Calculated properties

Task: estimate the r2SCAN+rVV10 result for NiCu2Si in I-4m2.
Answer: volume 11.0 Å³ per atom

Q: What does DFT-HSE06 give for Ir4Rh2Co2Al7Ga in Cm (middle pair) (remark: doubtful)?
A: The density of states within about 0.4 eV of the Fermi level is 0.265 states/eV per atom.

In experiments on TaS2 (P-3m1), the work function is 5.2 eV.
Task: estimate the rev-vdW-DF2 result for a 2D slab of 1T-TaS2 (number of layers: 5).
Answer: work function 5.29 eV

Q: What does DFT-PBEsol give for a substitutional gallium impurity at the germanium site (next to 6 Pd and 3 Pt) in PdPtGe in P31m (1 of 9 replaced)?
A: The substitution energy is -0.19 eV.

Task: estimate the DFT (LDA) result for Sr6ZrO8 in Fm-3m (remark: doubtful: it includes the strain energy of another functional's geometry).
Answer: formation energy -3.25 eV per atom

Q: What does HSE12s give for a BeCdSe2(010) slab in Pna2_1 (11.9 Å slab)?
A: The computed band gap is 3.22 eV.

Q: What does r2SCAN+D3(BJ)-ATM give for a TiMoAl2(010) slab in Imm2 (12.6 Å slab)?
A: The density of states within about 0.2 eV of the Fermi level is 0.644 states/eV per atom.

Task: estimate the HISS+SOC result for a Ta4CoSi(100) slab in I422 (9.2 Å slab).
Answer: density of states within about 0.2 eV of the Fermi level 0.529 states/eV per atom